Computed values

When monoclinic TlRb₃O₃ [P2₁/c, No. 14] is calculated with HSE06, the calculated Eg (direct) is 2.86 eV and the bandgap calculated with spin–orbit coupling (SOC) is 2.85 eV.
When tetragonal SrCaO₄ [P4/mmm, No. 123] is calculated with HSE06, the calculated Eg (direct) is 4.78 eV.
We ran HSE06 on orthorhombic GaScZnO₄ [Imma, No. 74] and found that its calculated Eg (direct) is 4.56 eV, its mass per unit volume is 5.20 g/cm³ and its E_hull (compound itself excluded from the hull) is 48 meV atom⁻¹.
We ran HSE06 on CaAl2O4 [P63] and found that its calculated Eg (direct) is 5.99 eV.
When monoclinic GaFe₂LaCa₂O₈ [Pm, No. 6] is calculated with HSE06, the calculated Eg (direct) is 3.59 eV, the mass per unit volume is 5.14 g/cm³ and the E_hull (compound itself excluded from the hull) is 23 meV atom⁻¹.
We ran HSE06 on orthorhombic CuAgSe₄ [P2₁2₁2₁, No. 19] and found that its calculated Eg (direct) is 0.85 eV and its bandgap calculated with spin–orbit coupling (SOC) is 0.57 eV.
We ran HSE06 on Ca5Sn2As6 [Pbam] and found that its calculated Eg (direct) is 0.90 eV and its bandgap calculated with spin–orbit coupling (SOC) is 0.80 eV.
When monoclinic ZrIn₂Se₃ [P2₁/m, No. 11] is calculated with HSE06, the calculated Eg (direct) is 0.47 eV.
When Ag3Hg2In3Te8 [P-4] is calculated with HSE06, the calculated Eg (direct) is 0.69 eV and the bandgap calculated with spin–orbit coupling (SOC) is 0.44 eV.
Experimentally, ZnSrO2 (Pnma) has a band gap of 3.95 eV (nanostructure, optical absorption edge). We ran HSE06 on orthorhombic ZnSrO₂ [Pnma, No. 62] and found that its calculated Eg (direct) is 3.85 eV and its bandgap calculated with spin–orbit coupling (SOC) is 3.84 eV.
We ran HSE06 on SOF2 [P21/c] and found that its calculated Eg (direct) is 6.95 eV.
When cubic perovskite SrSiO₃ is calculated with HSE06, the calculated Eg (direct) is 5.41 eV and the bandgap calculated with spin–orbit coupling (SOC) is 4.72 eV.
When orthorhombic InCdPSe [Pmn2₁, No. 31] is calculated with HSE06, the calculated Eg (direct) is 1.34 eV and the bandgap calculated with spin–orbit coupling (SOC) is 1.29 eV.
We ran HSE06 on wolframite-type WZnO₄ and found that its calculated Eg (direct) is 4.43 eV and its bandgap calculated with spin–orbit coupling (SOC) is 4.39 eV.
When Li3BiBr6 [C2] is calculated with r2SCAN, the calculated Eg (direct) is 3.77 eV.
When K3SmBr6 [R3] is calculated with HSE06 (remark: 4f levels left out), the calculated Eg (direct) is 5.81 eV and the bandgap calculated with spin–orbit coupling (SOC) is 5.62 eV.